First-principles data

- Sm3Pt7Sb4 (C2/m): r2SCAN bulk modulus 134 GPa
- NiPd2Te2 (P-4m2): r2SCAN bulk modulus 111 GPa
- Tl2SnF6 (Fm-3m): r2SCAN+rVV10 bulk modulus 25 GPa
- YCoIrGa2 (P4/nmm): PBE bulk modulus 129 GPa
- LuCoAl2 (Cmcm): r2SCAN bulk modulus 105 GPa
- NbFeB (P-62m): PBE bulk modulus 260 GPa
- MgScS2 (P-3m1): r2SCAN bulk modulus 90 GPa
- Li2BaMg2Si2 (R-3m): PBE bulk modulus 40 GPa
- SrRhSi3 (I4mm): r2SCAN bulk modulus 105 GPa
- MgMnSi2O6 (C2/c): r2SCAN+U bulk modulus 105 GPa
- Fe3Ni5Si6B2 (P1): r2SCAN bulk modulus 232 GPa
- lithium niobite (LiNbO2): PBE bulk modulus 154 GPa
- RbScTiO4 (P-1): r2SCAN+rVV10 bulk modulus 80 GPa
- tantalum monoxide (TaO) (Pm-3m): r2SCAN bulk modulus 284 GPa
- KTaV2O8 (P-3m1), no spin: r2SCAN bulk modulus 40 GPa
- Sc2CF2 (P-3m1): r2SCAN+rVV10 bulk modulus 89 GPa
- Ce2Rh3Si (R-3m): r2SCAN bulk modulus 150 GPa
- KTa2NbO8 (Cmcm): r2SCAN+rVV10 bulk modulus 73 GPa
- Ba2Cr2V3O9 (P4/mmm): PBE bulk modulus 158 GPa
- TlAgHgO2 (C2/c): r2SCAN+rVV10 bulk modulus 36 GPa
- CrAl2 (I4/mmm): r2SCAN bulk modulus 123 GPa
- CaAl2Si2-type BaMg2As2 (P-3m1): r2SCAN bulk modulus 49 GPa
- α-Sr2VO4 (I4/mmm): r2SCAN bulk modulus 148 GPa [observed: bulk modulus = 135 GPa (powder, Vinet fit)]
- Tl2Hg3S4 (C2): r2SCAN+rVV10 bulk modulus 10 GPa